r²SCAN predicts that ScNi2B2 (#139) (remark: the magnetic order is undecided) has a net magnetization of 0.06 μB/atom.
PBE predicts that Cs3SbSe4 (#217) (without spin polarization) has an atomic volume of 43.4 Å³ per atom.
r²SCAN+D4 predicts that ThTeI2 (#12) has a net magnetization of 0.00 μB/atom.
HSEsol gives CsTlBr3 (#225) a calculated lowest direct bandgap of 1.69 eV, a calculated fundamental gap including spin–orbit effects of 0.85 eV, a calculated density of 4.98 g/cm^3 and an energy relative to competing phases of 13 meV/atom.
r²SCAN gives OsF4 (Fdd2) a maximum local magnetic moment of 0.92 μ_B, a volume magnetization μ0M of 0.35 T and a ferromagnetic stabilization energy relative to the lowest competing magnetic order of 1 meV per magnetic atom.
r²SCAN+rVV10 predicts that CsCl-type caesium bromide has a G-modulus of 11 GPa and an elastic modulus of 28 GPa. In experiments on it, the shear modulus is 8.81 GPa (CsCl structure, 300 K, Hill average of single-crystal constants, ultrasonic pulse) and the Young's modulus is 22.3 GPa (polycrystal, 300 K, Hill average computed from single-crystal elastic constants).
r²SCAN gives LiNb2B6H2 (#38) (without spin polarization) an atomic volume of 9.3 Å³ per atom.
r²SCAN gives Re5Co3H (#156) a calculated density of 17.13 g/cm^3, an energy relative to competing phases of 128 meV/atom, a cohesive energy of the solid of 5.90 eV atom⁻¹ and an electronic DOS g(EF) of 0.66 per eV per atom.
r²SCAN predicts that thorium hexaboride (#221) has an atomic volume of 9.9 Å³ per atom. Experimentally, it has a volume of 9.80 Å³/atom (diffraction).
PBEsol+DMFT at 600 K, paramagnetic predicts that Ca2RuO3Cl (#7) (double counting: following, kelvin: 600) has a paramagnetic DFT+DMFT gap of 0.0 eV, a mass enhancement m*/m from DFT+DMFT of 2.6, a Sommerfeld coefficient γ per formula unit from DMFT of 42.1 mJ/(mol K²), a largest PM-state long-lived site magnetic moment along one axis calculated with DMFT of 0.7 μ_B and a largest unscreened (instantaneous) local moment along one axis within DMFT of 1.38 μ_B.
r²SCAN predicts that Mn4FeCl10 (Pnnm) has a calculated lowest direct bandgap of 1.15 eV.
r²SCAN gives Co2NiPt (#74) a maximum local magnetic moment of 2.06 μ_B, a volume magnetization μ0M of 1.19 T, an absolute value of the spin polarization at EF of 61 % and a ferromagnetic stabilization energy relative to the lowest competing magnetic order of 131 meV per magnetic atom.